Computed values

According to r2SCAN+SOC, tetragonal MnPt$_6$In in P4/mmm, no. 123 (+5.4% shear strain between [110] and [001]) has a net magnetization of 0.6 μB per atom.

At the optPBE-vdW level, Ni3CoSn3 in Cm shows a net magnetization of 0.2 μB per atom.

According to r2SCAN, rhombohedral NbTaCr$_2$C$_4$ in R$\bar{3}$m, no. 166 has a net magnetization of 0.6 μB per atom.

According to SCAN0, orthorhombic SrCuCrS$_3$ in Cmcm, no. 63 (spins parallel) has a net magnetization of 0.5 μB per atom.

According to HSEsol, W2VTaS8 in Imm2 has a net magnetization of 0.2 μB per atom.

According to r2SCAN+rVV10, rhombohedral MnTe$_2$ (manganese ditelluride) in R$\bar{3}$m, no. 166 (-2.4% biaxial strain in the (0001) plane) has a net magnetization of 1.0 μB per atom.

According to SOGGA, tetragonal FePt$_3$Zn$_2$ in P4/mmm, no. 123 has a net magnetization of 0.6 μB per atom.

At the PBEsol level, Co7Sn in Fm-3m (+2.4% uniaxial strain along [110], other dimensions held) shows a net magnetization of 1.2 μB per atom.

At the OFR2 level, LuFeNSe in P4/mmm (remark: not the ground state) shows a net magnetization of 0.8 μB per atom.

According to r2SCAN, cubic SrMgZrVO$_6$ in F$\bar{4}$3m, no. 216 has a net magnetization of 0.1 μB per atom.

At the SCAN+rVV10 level, rhombohedral KSmS$_2$ in R$\bar{3}$m, no. 166 shows a net magnetization of 1.2 μB per atom.

According to SCAN+rVV10, L12 Fe$_3$Ge (+2% uniaxial strain along [001]) has a net magnetization of 1.9 μB per atom. Experimentally, unstrained Fe3Ge (cubic L1_2 (ε1), Pm-3m) has a saturation moment per atom of 1.65 μB (0 K).

According to r2SCAN, hexagonal MnNbGaC in P$\bar{6}$m2, no. 187 has a net magnetization of 0.7 μB per atom.

According to r2SCAN, tetragonal NpCuNO in P4/nmm, no. 129 has a net magnetization of 0.8 μB per atom.

According to r2SCAN, rhombohedral Fe$_2$RuMn$_3$Ni$_2$ in R3m, no. 160 (remark: doubtful) has a net magnetization of 2.2 μB per atom.

According to LDA, MoReS3Se in P3m1 (at 6 GPa) has a net magnetization of 0.0 μB per atom.

According to PBEsol, monoclinic BiMnO$_3$ (bismuth manganite) in C2/c, no. 15 (spins alternating (100) planes) has a net magnetization of 0.2 μB per atom. When BiMnO3 (monoclinic perovskite, C2/c) is measured, the saturation moment per atom is 0.72 μB.

At the TASK level, tetragonal Na$_2$MnSiSe$_4$ in P$\bar{4}$, no. 81 shows a net magnetization of 0.0 μB per atom.

At the r2SCAN level, cubic CuCr$_5$Se$_8$ in F$\bar{4}$3m, no. 216 shows a net magnetization of 1.1 μB per atom.

At the PBEsol level, orthorhombic Fe$_5$Al$_3$ in Cmmm, no. 65 (+0.75% uniaxial strain along [001]) shows a net magnetization of 0.4 μB per atom.

At the TM level, NiPtCo2N in P4/mmm (at 10 GPa) shows a net magnetization of 0.8 μB per atom.

At the TASK level, tetragonal RuAu$_6$Al in P4/mmm, no. 123 shows a net magnetization of 0.0 μB per atom.

At the MS-B86bl level, cubic perovskite strontium ferrate(IV) (spins parallel) shows a net magnetization of 0.7 μB per atom. Experimentally, SrFeO3 (Pm-3m) has a saturation moment per atom of 0.7 μB (in a saturating field, 4 K, pulsed-field magnetization along [111]).

At the PBEsol level, trigonal Fe$_6$O in P$\bar{3}$1m, no. 162 shows a net magnetization of 2.0 μB per atom.